First-principles data

DFT (r2SCAN) predicts that Rh₂Ba₃Ge₂ (space group I4/mmm, no. 139) has an average volume per atom of 34 Å³/atom.
r2SCAN+rVV10 gives sodium zinc orthosilicate (space group Pc, no. 7) an average volume per atom of 12 Å³/atom. In the lab, Na2ZnSiO4 (Pc) shows a volume of 12.51 Å³/atom (diffraction).
DFT (PBE) predicts that IrLuH₃ (space group Pm-3m, no. 221) has an average volume per atom of 10 Å³/atom.
DFT (PBEsol) gives Na5AgTe3 (space group I-4m2) an average volume per atom of 30 Å³/atom.
r2SCAN+rVV10 gives Na₂Cs₆Te (space group Fm-3m, no. 225) an average volume per atom of 86 Å³/atom.
DFT (PBE) gives FeZrSi (space group Pnma, no. 62) an average volume per atom of 15 Å³/atom.
DFT (r2SCAN) predicts that Li2AlSn (space group P4/mmm) has an average volume per atom of 18 Å³/atom.
DFT (r2SCAN) predicts that calcium monophosphide (space group P-62m, no. 189) has an average volume per atom of 24 Å³/atom.
r2SCAN+rVV10 gives Zn₂Ca₂Br (space group R-3m, no. 166) an average volume per atom of 25 Å³/atom.
DFT (PBE) predicts that ZrSBr (space group Pmmn, no. 59) has an average volume per atom of 28 Å³/atom.
DFT (r2SCAN) gives KB3N3F (space group P-6) an average volume per atom of 13 Å³/atom.
vdW-DF3-opt2 gives LiHCO₂·H₂O (space group Amm2, no. 38) an average volume per atom of 10 Å³/atom.
r2SCAN+rVV10 gives VCsI₃ (space group Pm-3m, no. 221) an average volume per atom of 37 Å³/atom. Experiment gives VCsI3 (P63/mmc) a volume of 38.72 Å³/atom (diffraction).
DFT (r2SCAN) gives LiTi4Si4 (space group Pm) an average volume per atom of 15 Å³/atom.
DFT (PBEsol) gives nickel ditelluride (space group Pa-3, no. 205) an average volume per atom of 21 Å³/atom. In experiments on NiTe2 (P-3m1), the volume is 22.94 Å³/atom (diffraction).
DFT (r2SCAN) predicts that scandium oxide bromide (space group Pmmn, no. 59) has an average volume per atom of 21 Å³/atom. In experiments on it, the volume is 20.36 Å³/atom (293 K, diffraction).
DFT (PBEsol) gives Ga₂ZrMg (space group P4/mmm, no. 123) an average volume per atom of 18 Å³/atom.
DFT (r2SCAN) predicts that Ti₂GeC MAX phase has an average volume per atom of 13 Å³/atom.
DFT (PBEsol) predicts that LaNi5Sb3 (space group Cmcm) has an average volume per atom of 17 Å³/atom.
DFT (PBE) gives Pb₂Pt (space group Pa-3, no. 205) an average volume per atom of 27 Å³/atom.
DFT (r2SCAN) predicts that NaRhF4 (space group Cmmm) has an average volume per atom of 13 Å³/atom.
DFT (r2SCAN) predicts that CdBaOS (space group P6₃mc, no. 186) has an average volume per atom of 24 Å³/atom.
r2SCAN+rVV10 gives arsenous chloride (space group P2₁2₁2₁, no. 19) an average volume per atom of 27 Å³/atom.
DFT (r2SCAN) gives BiGaB₂O₆ (space group C2, no. 5) an average volume per atom of 13 Å³/atom.
DFT (r2SCAN) predicts that AgMnAs (space group P4/nmm, no. 129) has an average volume per atom of 19 Å³/atom.
DFT (r2SCAN) gives PtCa₂Ge₃ (space group P6/mmm, no. 191) an average volume per atom of 22 Å³/atom. As measured, PtCa2Ge3 (P6/mmm) has a volume of 21.75 Å³/atom (diffraction).
DFT (r2SCAN) gives Ti2CrFe (space group Fm-3m) an average volume per atom of 14 Å³/atom.
HSE06+D3 gives AgHg2Te2I (space group Cm) an average volume per atom of 34 Å³/atom.
hybrid DFT (HSE06) gives calcite-type lutetium orthoborate an average volume per atom of 11 Å³/atom. As measured, it has a volume of 11.31 Å³/atom (diffraction).
DFT (r2SCAN) predicts that Ti₅Na₂O₁₁ (space group C2/m, no. 12) has an average volume per atom of 12 Å³/atom.
hybrid DFT (HSE06) predicts that Ga₃SbP₂ (space group Cc, no. 9) has an average volume per atom of 23 Å³/atom.
r2SCAN+rVV10 gives AgCrSe2 (space group R3m) an average volume per atom of 21 Å³/atom. Experimentally, it has a volume of 20.66 Å³/atom (4 K, diffraction).